| Crystal | Symmetry | Case | experimental value | Theory | Volume [Å³ per atom] |
|---|---|---|---|---|---|
| Sm-type Li | - | ε_[0001] = +1%, uniaxial | unstrained Li (R-3m): volume 21.06 Å³/atom (20 K, diffraction) | DFT-PBEsol | 20.2 |
| BaSrZr2S6 | P-6m2 | - | - | DFT-PBE | 25.4 |
| pyrite-type RuS2 | Pa-3 | ε_[111] = -1.5%, uniaxial | unstrained RuS2 (Pa-3): volume 14.72 Å³/atom (diffraction) | DFT-PBE | 14.9 |
| CrTa2TiW2 | C2/m | - | - | PET-OMat-S (machine-learned potential) | 16.4 |
| CGe3Si4 | Pm | - | - | GFN1-xTB (tight binding) | 20.2 |
| BaGa2H2 | P-3m1 | - | volume 17.40 Å³/atom (diffraction) | r2SCAN+rVV10 | 17.2 |
| MnPtNi6 | P4/mmm | - | - | DFT-PBEsol | 11.2 |
| Ag2Sn3 | P-3m1 | - | - | PBE+D3(BJ) | 24.6 |
| ordered Ge0.1Si0.9 | R3m | - | - | DFT-PBE | 20.7 |
| GeO2 | C2/c | - | GeO2 (P42/mnm): volume 9.23 Å³/atom (diffraction) | PBE+D3(BJ) | 13.3 |
| rutile NbO2 | P42/mnm | - | NbO2 (I41/a): volume 11.69 Å³/atom (diffraction) | DFT-PBE | 12.0 |
| ordered In0.5Ga0.5N | R3m | -2.4% equibiaxial strain in (0001) | - | DFT-PBE | 13.4 |